When Al4 As3 Ga1 N2 in I$\bar{4}$m2 is calculated with HSE06, the Debye temperature from elastic constants is 481.4 K. We ran r²SCAN on As3 B1 In4 Sb2 in Cm (ε$_{biax}$ = -1% in the (001) plane) and found that its longest Sb bond length in the first coordination shell is 2.444 Å and its ε$_{⊥}$ (normal to the (001) plane) is 0.767 %. We ran r2SCAN+D4 on C6 F8 O4 in P$\bar{1}$ (at 3 GPa) (remark: doubtful) and found that its effective mass of electrons is 4.85 mₑ. We ran PBEsol on Rh3Co13 in Cmm2 (+2% biaxial strain in the (010) plane) and found that its a is 5.161 Å, its unit-cell edge length b is 7.949 Å, its lattice constant c is 8.847 Å, its density is 9.834 g/cm3, its mean nearest-neighbour distance is 2.464 Å and its shortest Rh–X distance (X in the first shell) is 2.479 Å. We ran rev-vdW-DF2 on ordered As$_{2}$Te$_{1.5}$S$_{1.5}$ in Cm (ε$_{biax}$ = +2.4% in the (001) plane) and found that its harmonic mean of the directional hole effective masses is 0.834 mₑ, its energy difference ΔE with respect to the unstrained lattice is 5.578 meV/atom and its average in-plane stress (tensile positive) is 1.442 GPa. When TiIr2 in Pnma is calculated with r2SCAN+D3(BJ)-ATM, the atomic volume is 14.5 A^3/atom. When Ir4 Mg2 Si4 Sr1 in I$\bar{4}$2m is calculated with WC, the average DOS within approximately ±0.4 eV of the Fermi level is 0.385 states/eV per atom. When Al4 Ni3 Pt9 in Amm2 (same cell size and shape as Pd$_{3}$Pt$_{9}$Al$_{4}$) is calculated with PBEsol, the average DOS within approximately ±0.4 eV of the Fermi level is 0.749 states/eV per atom. We ran SCAN on In2 Mg1 Se2 Te2 in C2 and found that its atomic volume is 32.2 A^3/atom. We ran r2SCAN+SOC on Ba2ZnAl in Imm2 (remark: doubtful) and found that its average DOS within approximately ±0.2 eV of the Fermi level is 0.716 states/eV per atom. We ran LDA on Nb1 Ni1 in Pm$\bar{3}$m and found that its theoretical E$_{gap}$ is 0.00 eV. When YRh2B2C in I4/mmm (at 5 GPa) is calculated with PBEsol, the average DOS within approximately ±0.2 eV of the Fermi level is 0.333 states/eV per atom. When ZrFeGa5 in P4/mmm is calculated with SOGGA, the average DOS within approximately ±0.2 eV of the Fermi level is 0.351 states/eV per atom. When B4 Co2 Nb1 in Immm is calculated with PET-OMat-S (machine-learned potential), the isotropic shear modulus μ (Hill approximation) is 173.0 GPa, the E$_{Hill}$ is 431.7 GPa, the VRH Poisson's ratio is 0.247, the polycrystalline longitudinal sound velocity is 8.556 km s⁻¹, the shear sound speed (polycrystalline) is 4.956 km s⁻¹ and the Debye temperature from elastic constants is 800.8 K. We ran rev-vdW-DF2 on Hf1 Se4 V1 in P2$_{1}$/m (magnetic moments reversed on every other (010) plane) and found that its average DOS within approximately ±0.4 eV of the Fermi level is 0.573 states/eV per atom, its maximum atom-resolved spin moment is 0.000 μB and its energy relative to the ferromagnetically initialized configuration is 56.39 meV per V atom. When ordered Hf$_{0.75}$Ti$_{0.25}$Se$_{1.75}$Te$_{0.25}$ in P3m1 (same cell size and shape as Hf$_{3}$ZrSe$_{7}$Te) is calculated with rev-vdW-DF2, the theoretical E$_{gap}$ is 0.00 eV. We ran PBEsol on Ga2 Mo1 Nb2 in P4/mbm and found that its average DOS within approximately ±0.2 eV of the Fermi level is 0.360 states/eV per atom. We ran PBEsol on N2 O1 Ta1 Y1 in Pmc2$_{1}$ (at 5 GPa) (remark: doubtful) and found that its effective mass of electrons is 0.94 mₑ. We ran r2SCAN+D3(BJ) on CuBi in Pmma (+1% biaxial strain in the (001) plane) and found that its a is 5.164 Å, its unit-cell edge length b is 4.249 Å, its lattice constant c is 7.906 Å, its density is 10.44 g/cm3, its mean nearest-neighbour distance is 2.649 Å and its shortest Cu–X distance (X in the first shell) is 2.566 Å. When CuBi (orthorhombic, Co2InTb type, Pmma) is measured, a = 5.189, b = 4.231, c = 7.867 Å (100 K, Pmma setting, synchrotron powder XRD, on the paper's own axes). When cubic double perovskite ScPb$_{2}$TaO$_{6}$ (at 6 GPa) is calculated with AM05, the effective mass of electrons is 0.26 mₑ. When Na6 Sn2 Zn1 in C2/m is calculated with r²SCAN, the atomic volume is 27.8 A^3/atom. In the lab, it shows a volume of 28.26 Å³/atom (293 K, diffraction). We ran evGW0@PBEsol on magnesium metaniobate in P$\bar{3}$1m and found that its theoretical E$_{gap}$ is 5.13 eV. Measurements on MgNb2O6 (Pbcn) find an optical gap of 4.2 eV (single crystal, 15 K, optical absorption edge). When Hf2ScN in P63/mmc is calculated with PBEsol, the formation energy is -0.98 eV atom⁻¹. We ran SevenNet-l3i5 (machine-learned potential) on ordered TiS$_{0.8}$Se$_{1.2}$ in Cm (Cm ordered phase, 50% dissimilar pairs) (remark: doubtful: it includes the strain energy of another functional's geometry) and found that its formation energy is -1.19 eV atom⁻¹. When TiMo3 in R-3m is calculated with LAK, the average DOS within approximately ±0.2 eV of the Fermi level is 0.765 states/eV per atom and the mean magnitude of the group velocity on the Fermi surface is 5.409 10⁵ m/s. When Ag2 F6 Re1 in P$\bar{3}$m1 is calculated with PBEsol+SOC, the maximum atom-resolved spin moment is 2.318 μB and the maximum absolute site-resolved orbital moment m$_{orb}$ is 0.176 μB. We ran PBEsol on Na2CdBr4 in Cmmm and found that its atomic volume is 29.0 A^3/atom. When C$_{16}$H$_{22}$Br$_{6}$F$_{2}$N$_{2}$Si in P$\bar{1}$ is calculated with LDA, the isotropic shear modulus μ (Hill approximation) is 4.98 GPa, the E$_{Hill}$ is 13.40 GPa and the VRH Poisson's ratio is 0.344. When Hf4 Ir3 Mo1 in I4/mmm is calculated with r²SCAN, the formation energy is -0.87 eV atom⁻¹. We ran HSE06 on Mo1 Se3 Sr1 in Pm$\bar{3}$m and found that its softest optical mode frequency at q = 0 (negative if unstable) is -63.27 cm^-1. When K2NiF4-type dicalcium germanate in I4/mmm (ε$_{biax}$ = -1.5% in the (001) plane) is calculated with LDA, the effective mass of electrons is 0.47 mₑ. When Ca1 La2 Zn6 in P6/mmm (+0.75% [0001] uniaxial strain) is calculated with PBEsol, the atomic volume is 21.6 A^3/atom.